Calculated properties

LGSe (P-4m2, no. 115) by HISS -> calculated electronic band gap 2.80 eV [experiment: LiGaSe2 (Pna21): band gap 3.34 eV (single crystal, 298 K)]
AlKPH (P6_3mc, no. 186) by AM05 -> calculated electronic band gap 2.27 eV
ScPt2Zn2Ga2 (R-3m) by TM -> calculated electronic band gap 0.00 eV
In3Pd2 (P-3m1, no. 164), ε_[11-20] = +2%, uniaxial by DFT-PBEsol -> calculated electronic band gap 0.00 eV
chalcopyrite silver aluminium selenide by DFT-HSE06 -> calculated electronic band gap 2.30 eV [experiment: band gap 2.55 eV (chalcopyrite)]
indium(III) phosphate (C222_1, no. 20) by DFT-HSE06 -> calculated electronic band gap 5.02 eV [experiment: InPO4 (orthorhombic, Cmcm): band gap 4.5 eV]
ScAsS2 (P1, no. 1) by r²SCANh -> calculated electronic band gap 1.98 eV
NiPt2Fe (P4/mmm, no. 123), -2.25% uniaxial deformation along [001], cell otherwise fixed by rev-vdW-DF2 -> calculated electronic band gap 0.00 eV
chalcopyrite ZnSiSb2 by HISS -> calculated electronic band gap 1.47 eV
TlMgGaI2Br4 (C2), on the lattice of TlMgInI2Br4 by DD-r²SCANH -> calculated electronic band gap 3.79 eV
cotunnite-type lead(II) bromide (Pnma, no. 62), external pressure of 4 GPa by DD-r²SCANH -> calculated electronic band gap 4.40 eV [experiment: PbBr2 (Pnma) at ambient pressure: band gap 4.23 eV (from exciton spectrum)]
CoTa (Pm-3m, no. 221) by DFT-HSE06 (remark: not the ground state) -> calculated electronic band gap 0.00 eV
Mg2GeSiAs4 (I-4, no. 82), using the Mg2SnSiAs4 cell parameters by DFT-PBEsol -> calculated electronic band gap 0.81 eV
CdBeO2 (I-42d, no. 122), ε_[100] = -1%, uniaxial by DFT-HSE06 -> calculated electronic band gap 2.88 eV
Zn4BeSe3Te2 (Imm2, no. 44) by DFT (LDA) -> calculated electronic band gap 1.23 eV
HfZr2PbO8 (I-42m) by AK13 -> calculated electronic band gap 2.74 eV
Ga3BP4 (P-4m2, no. 115) by DFT-HSE06 -> calculated electronic band gap 1.44 eV
Ga2NiFe5 (I4/mmm, no. 139), (100) plane strained biaxially by -2% by DFT-PBEsol -> calculated electronic band gap 0.00 eV
CuSbS (Pmn2_1, no. 31) by WC -> calculated electronic band gap 0.00 eV
PbZr2GeS6Se2 (Cm, no. 8) by HISS -> calculated electronic band gap 1.33 eV
Al2CaAs2 (R-3m, no. 166) by evGW@r²SCAN -> calculated electronic band gap 1.09 eV
SnPb3STe3 (R3m, no. 160), ε_[0001] = -2%, uniaxial by AM05 -> calculated electronic band gap 0.32 eV
magnesite (magnesium carbonate), external pressure of 5 GPa by DFT-r2SCAN -> calculated electronic band gap 5.78 eV
Cs6Au4BrCl (I4/mmm) by BEEF-vdW -> calculated electronic band gap 1.85 eV
B4NAs3 (Amm2, no. 38) by HSE03 -> calculated electronic band gap 0.17 eV
Rh3In (I4/mmm) by vdW-DF3-opt2 -> calculated electronic band gap 0.00 eV
Zn3BeSe4 (Pm, no. 6), +2.4% (010) biaxial strain, out-of-plane dimension fixed by DFT-HSE06 -> calculated electronic band gap 2.60 eV
CaHfPt2Sn (I-4m2) by HISS -> calculated electronic band gap 0.00 eV
Al5N4P (Imm2, no. 44) by optB86b-vdW -> calculated electronic band gap 0.00 eV
SbN9 (R-3, no. 148), external pressure of 8 GPa by r²SCAN+rVV10 -> calculated electronic band gap 2.23 eV
NiIn2 (Fm-3m), on the lattice of AuIn2 by DFT (LDA) -> calculated electronic band gap 0.00 eV
3R-MoSSe (R3m, no. 160), (0001) plane strained biaxially by -0.75% by HSE06+D3(BJ) -> calculated electronic band gap 1.38 eV [experiment: MoSSe (P3m1): optical gap 1.78 eV (film, 1 layer, 0 K, photoluminescence of the neutral exciton)]